Simulation summary

formula  space group  case  method  theoretical band gap [eV]  experiment
Rb$_2$Cu$_2$HfS$_4$  C222, no. 21  -  HSEsol  3.14  -
ZnHgO2  C2/c  -  DD-r2SCANH  2.77  -
Ir$_2$Rh$_2$Cu  Cm, no. 8  -  SG4  0.00  -
Tb$_2$O$_2$S  P$\bar{3}$m1, no. 164  -  HISS  0.00  -
2H-SnS$_2$  P$\bar{3}$m1, no. 164  +1.6% uniaxial deformation along [11$\bar{2}$0]  HSE06+D3(BJ)  2.17  unstrained SnS2 (P-3m1): band gap 2.28 eV (single crystal, 300 K, indirect, XPS and IPES)
ordered ZnS$_{0.5}$Se$_{0.25}$Te$_{0.25}$  R3m, no. 160  -  DFT-HSE06  1.24  -
BeZnSe$_2$  P$\bar{4}$m2, no. 115  -1% uniaxial deformation along [001]  DFT-HSE06  3.55  -
In$_2$B$_2$P$_3$As  P$\bar{4}$m2, no. 115  -  DFT-r2SCAN  0.00  -
Na2MgZnAs2  P-4m2  -  DD-PBE0  1.03  -
Pd$_3$PtAg$_2$S$_6$  P$\bar{3}$m1, no. 164  at a pressure of 4 GPa  TASK  0.83  -
MgY2In  Fm-3m  -  SCAN  0.00  -
Bi2Ti4O11  C2/m  -  HSE12  4.01  Bi2Ti4O11 (monoclinic, C2/c): optical gap 3.24 eV (powder, UV-Vis diffuse reflectance)
ordered Ba$_{0.5}$Sr$_{0.5}$Al$_2$S$_2$Se$_2$  C222, no. 21  at a pressure of 6 GPa  DFT-HSE06  4.27  -
Al$_3$NPAs  Imm2, no. 44  at a pressure of 10 GPa  r2SCAN0  2.37  -
ordered Rb$_{0.5}$Na$_{0.5}$MgAs  P4mm, no. 99  at the lattice parameters of KNaMg$_2$As$_2$  OFR2  1.28  -
PbSnSSe  R3m  +1.6% uniaxial strain along [1-100]  DFT-r2SCAN  0.33  -
YNaO$_2$  C2/m, no. 12  -  DFT-r2SCAN  5.16  -
BeCdSi2P4  I-4  on the lattice of BeZnSi2P4  mBJ  1.88  -
La$_2$NiSb  Amm2, no. 38  at the lattice parameters of Sc$_2$NiSb  DFT (LDA)  0.00  -
WO$_2$  Fm$\bar{3}$m, no. 225  (001) plane strained biaxially by +1%  MS-B86bl  0.00  -
stannite-type Cu$_2$CdSiTe$_4$  -  +3% biaxial strain parallel to (110), zero out-of-plane strain  DFT-HSE06  1.05  -
BaGa$_2$O$_4$  C2, no. 5  -  DD-RSH-CAM+SOC  6.81  -
CoRuPd2Si2  P-4m2  -  WC  0.00  -
RbBrF$_6$  R$\bar{3}$m, no. 166  -  DFT-HSE06  5.36  -
TaRh$_2$Ga  I4/mmm, no. 139  -  WC  0.00  -
ordered Sn$_{0.5}$Ge$_{3.5}$C  I$\bar{4}$m2, no. 119  (100) plane strained biaxially by +1%  DFT-PBEsol  0.00  -
ordered Ge$_{0.5}$Si$_{4.5}$C  Pmm2, no. 25  +2.4% uniaxial deformation along [100]  HSEsol  0.00  -
LaMo2Si2C  P4/mmm  -  DFT-PBEsol  0.00  -
Pd$_2$GaAl$_2$  C2/m, no. 12  -  HSE12s  0.00  -
SrPb3O4  Pm  -  DD-RSH-CAM  3.15  -
monoclinic HfO2  P21/c  at 6 GPa  DD-RSH-CAM  6.85  HfO2 (P21/c) at ambient pressure: band gap 5.9 eV
ordered In$_{0.5}$Al$_{0.5}$P$_{0.75}$As$_{0.25}$  R3m, no. 160  -1% uniaxial deformation along [0001]  SCAN  1.30  -